Computed values

Within r2SCAN, Pt3Hf2 (I4/mmm) is found to have a volume of 18 Å^3/atom. CaMg3Zn (I4mm) was studied in BEEF-vdW, where its volume equals 26 Å^3/atom. Mo2TaHf (P4/mmm) was studied in PBEsol, where its volume equals 17 Å^3/atom. Within r2SCAN, NiCo2Ge2 (R3m) is found to have a volume of 12 Å^3/atom. Within Tersoff (force field), SiGe (R3) (at 5 GPa) is found to have a volume of 19 Å^3/atom. Within PBEsol, SrAg3AlGa (P63/mmc) is found to have a volume of 20 Å^3/atom. V4HfSe10 (P-3m1) was studied in rVV10, where its volume equals 22 Å^3/atom. silicon carbide (P-6m2) was studied in rev-vdW-DF2, where its volume equals 14 Å^3/atom. In the lab, SiC (51-layer polytype, R3m) shows a volume of 10.34 Å³/atom (diffraction). Within HSE06, ordered Al2S2Te0.5Se0.5 (Imm2) is found to have a volume of 25 Å^3/atom. Within SevenNet-0 (machine-learned potential), W3Ta (P4/nmm) is found to have a volume of 17 Å^3/atom. D019 InNi3 (ε_biax = +4.5% in the (11-20) plane) was studied in N12 (remark: doubtful), where its volume equals 13 Å^3/atom. Within r2SCAN, manganese hexafluorotitanate (Fm-3m) (under uniaxial strain of +1% in the [111] direction) is found to have a volume of 16 Å^3/atom. Within HSE06, Ge2SiC (P3m1) is found to have a volume of 16 Å^3/atom. Within r2SCAN, Lu3Ru2In (P4/mmm) is found to have a volume of 20 Å^3/atom. Nb3Ge5As (C2) was studied in PBEsol, where its volume equals 16 Å^3/atom. Within EAM (force field), Ta (Im-3m) (-1% uniaxial strain along [001]) is found to have a volume of 18 Å^3/atom. In experiments on unstrained Ta (Im-3m), the volume is 18.06 Å³/atom (diffraction). Hg3S2Te (R3m) was studied in PBEsol, where its volume equals 28 Å^3/atom. Within MACE-MPA-0 (machine-learned potential), SrPb3O4 (I4mm) is found to have a volume of 22 Å^3/atom. ordered Hg0.5Zn0.5Se (R3m) was studied in r2SCAN+D3(BJ)-ATM, where its volume equals 26 Å^3/atom. β-lead dioxide was studied in B3LYP, where its volume equals 14 Å^3/atom. As measured, it has a volume of 13.88 Å³/atom (diffraction). Within r2SCAN, NbMo5 (Cmmm) is found to have a volume of 16 Å^3/atom. ZrTiGe (I4/mmm) was studied in PET-OMat-S (machine-learned potential), where its volume equals 18 Å^3/atom. Within r2SCAN, MgTi4C2P (P-6m2) is found to have a volume of 14 Å^3/atom. Within optB88-vdW, AsP5 (Cm) is found to have a volume of 21 Å^3/atom. Within r2SCAN, Pt6Rh4NdLa (Immm) is found to have a volume of 18 Å^3/atom. Al2ZnSc3 (P4/mmm) (ε_biax = +3% in the (110) plane) was studied in HSE06, where its volume equals 20 Å^3/atom. PdBaH2 (R-3m) was studied in vdW-DF-cx, where its volume equals 19 Å^3/atom. Within HSEsol, Rb4SnP2 (R-3m) is found to have a volume of 40 Å^3/atom. Within CAM-B3LYP, zincblende mercury telluride is found to have a volume of 35 Å^3/atom. Experiment gives it a volume of 33.70 Å³/atom (diffraction). Within LDA, GaTlO2Cl2 (C2/c) is found to have a volume of 18 Å^3/atom. Within LDA, W2TaTi2N5 (P3m1) is found to have a volume of 10 Å^3/atom. ordered Hf0.5Ti0.5NiW (Imm2) was studied in HSE06, where its volume equals 15 Å^3/atom.